Calculated properties

At the DFT (r2SCAN) level, Au2Ag3 (C2/m, monoclinic) shows an average distance from Au to its 12 nearest neighbors of 2.908 Å.
According to r2SCAN+rVV10, the (101) surface of Ca5Ag4Zn (P4/mmm) (3.6 Å film) has a surface energy per unit area of 0.9 J/m^2.
According to r2SCAN+rVV10, the neutral hydrogen interstitial (H(i)) in ZnBi2MnO6 (R3, rhombohedral) (supercell of 30 atoms) has a total magnetization of the cell of 10 Bohr magnetons and a maximum site-projected spin moment of 3.349 Bohr magnetons.
According to DFT-LDA, 6R-TaS2 (R3m, rhombohedral) has a DOS within ~0.4 eV of E_F of 0.529 states/eV per atom.
At the DFT (PBEsol) level, a substitutional aluminum impurity at the cobalt site (Al(Co)) (6-fold site) in Hf4Co7Si6 (Im-3m, cubic) (1 out of 14) shows a DOS within ~0.4 eV of E_F of 0.583 states/eV per atom.
According to DFT (r2SCAN), CaMn4Ge6 (I-42m) (remark: doubtful) has a formation energy from the elements of 0.0 eV/atom.
According to hybrid DFT (HSE06), the BaSF (100) surface (C2/m, monoclinic) (5.9 Å thick) has a theoretical bandgap of 2.9 eV. In the lab, bulk BaSF (C2/m) shows a band gap of 2.7 eV (optical reflectance).
At the PBEsol0 level, BeSiP2 (Pmn2_1, orthorhombic) shows a theoretical bandgap of 1.6 eV.
At the DFT-LDA level, the HfZrAsP (11-20) surface (R3m, rhombohedral) (7.3 Å thick) (remark: doubtful: it includes the strain energy of another functional's geometry) shows a surface energy per unit area of 2.0 J/m^2.
According to DFT (PBEsol), Ta substituting for Zr (next to 4 Mo and 9 Zr) in Zr5Mo (P4/mmm) (1 in 20) has a DOS within ~0.4 eV of E_F of 1.429 states/eV per atom.
According to DFT (PBEsol), the (100) surface of Mn2Zn5 (C2/c) (11.7 Å film) (remark: not the ground state) has a surface energy per unit area of 1.4 J/m^2.
At the SG4 level, Y2PtAl (P4/mmm, tetragonal) shows a DOS within ~0.2 eV of E_F of 0.403 states/eV per atom and a ⟨v_F⟩ of 4.945 10⁵ m/s.
At the AM05 level, a neutral vacancy on the titanium sublattice (V(Ti)) in Ti2HgBr4 (C2/m, monoclinic) (supercell of 28 atoms) (remark: doubtful: a missing or small moment may come from starting with too little spin, or none) shows a total magnetization of the cell of 0.001 Bohr magnetons and a maximum site-projected spin moment of 0.001 Bohr magnetons.
According to DFT (r2SCAN), the Zr2C (11-20) surface (R-3m, rhombohedral) (5.0 Å thick) has a surface energy per unit area of 2.5 J/m^2.
According to r2SCAN+SOC, the Hf2Nb2CN2 (010) surface (Imm2, orthorhombic) (11.2 Å thick) has an E_vac − E_F of 3.2 eV.
At the hybrid DFT (HSE06) level, W substituting for Mo in MoAl12 (Im-3) (1 in 4) shows an energy of substitution of 0.6 eV.
At the hybrid DFT (HSE06) level, Y2Sc3 (I4/mmm, tetragonal) shows a DOS within ~0.2 eV of E_F of 1.435 states/eV per atom.
At the DFT (PBEsol) level, MgCd2Hg2S5 (I-4m2) shows a lowest zone-center optical phonon frequency (negative if imaginary) of 26.00 cm-1.
According to optB86b-vdW, Ag4Pd2InSb (Immm) has a DOS within ~0.4 eV of E_F of 0.373 states/eV per atom.
According to DFT (PBEsol), a substitutional indium impurity at the iron site (In(Fe)) in full-Heusler Co2FeAl (1 out of 8) has a DOS within ~0.4 eV of E_F of 0.442 states/eV per atom, a spin polarization near the Fermi level of 6.83 %, a total magnetization of the cell of 34.94 Bohr magnetons and a maximum site-projected spin moment of 2.766 Bohr magnetons.
According to r2SCAN+SOC, Ba2Sc2Sb2P (I4/mmm) has a DOS within ~0.2 eV of E_F of 0.828 states/eV per atom.
At the DFT (r2SCAN) level, a slab cut parallel to the (0001) plane of Ni2Sn3 (about 11 Å thick, with gold in place of the outermost nickel) shows a DOS within ~0.2 eV of E_F of 0.567 states/eV per atom.
According to GAM, a neutral vacancy on the phosphorus sublattice (V(P)) in Al5N4P (I-4m2, tetragonal) (supercell of 50 atoms) has a DOS within ~0.4 eV of E_F of 0.122 states/eV per atom.
According to HISS, Ag2NiAu (Cmmm, orthorhombic) has a theoretical bandgap of 0.0 eV.
According to DFT (PBEsol), the Sn3Ge2Si (100) surface (I-4m2, tetragonal) (hydrogen-terminated film, 6.5 Å thick) has a theoretical direct band gap of 1.165 eV.
At the HSEsol level, Ti2VSn2S10 (C2/m, monoclinic) shows a maximum site-projected spin moment of 1.073 Bohr magnetons.
At the hybrid DFT (HSE06) level, a substitutional lithium impurity at the zinc site (Li(Zn)) in HgZnS2 (I-42d, tetragonal) (1 out of 8) shows a theoretical widest band gap in the vicinity of the Fermi level of 1.793 eV and a theoretical highest occupied to lowest unoccupied eigenvalue gap of 0.000 eV.
At the DFT (r2SCAN) level, Pt substituting for Pd in Pd2AgZn (Fm-3m) (1 in 16) shows a DOS within ~0.4 eV of E_F of 0.222 states/eV per atom.
At the DFT (r2SCAN) level, a substitutional ruthenium impurity at the cobalt site (Ru(Co)) in EuCo2P2 (I4/mmm, tetragonal) (1 out of 10) (remark: doubtful: it relaxed to a cell whose proportions differ from the given one's by over 8%) shows an energy of substitution of -0.2 eV.
At the DFT-LDA level, the Hg5S2Te3 (100) surface (I-4m2, tetragonal) (6.7 Å thick) (remark: doubtful: it includes the strain energy of another functional's geometry) shows a surface energy per unit area of 0.3 J/m^2.
At the DFT (r2SCAN) level, Sb substituting for Ti in β-Al2TiO5 (Cmcm) (1 in 6) shows a total magnetization of the cell of 1 Bohr magnetons and a maximum site-projected spin moment of 0.150 Bohr magnetons.
According to DFT (r2SCAN), a slab cut parallel to the (100) plane of V2MnPd8 (~13 Å thick, indexed on the ordered crystal's axes) has a DOS within ~0.2 eV of E_F of 0.690 states/eV per atom, a spin polarization near the Fermi level of 42.28 % and a maximum site-projected spin moment of 4.310 Bohr magnetons.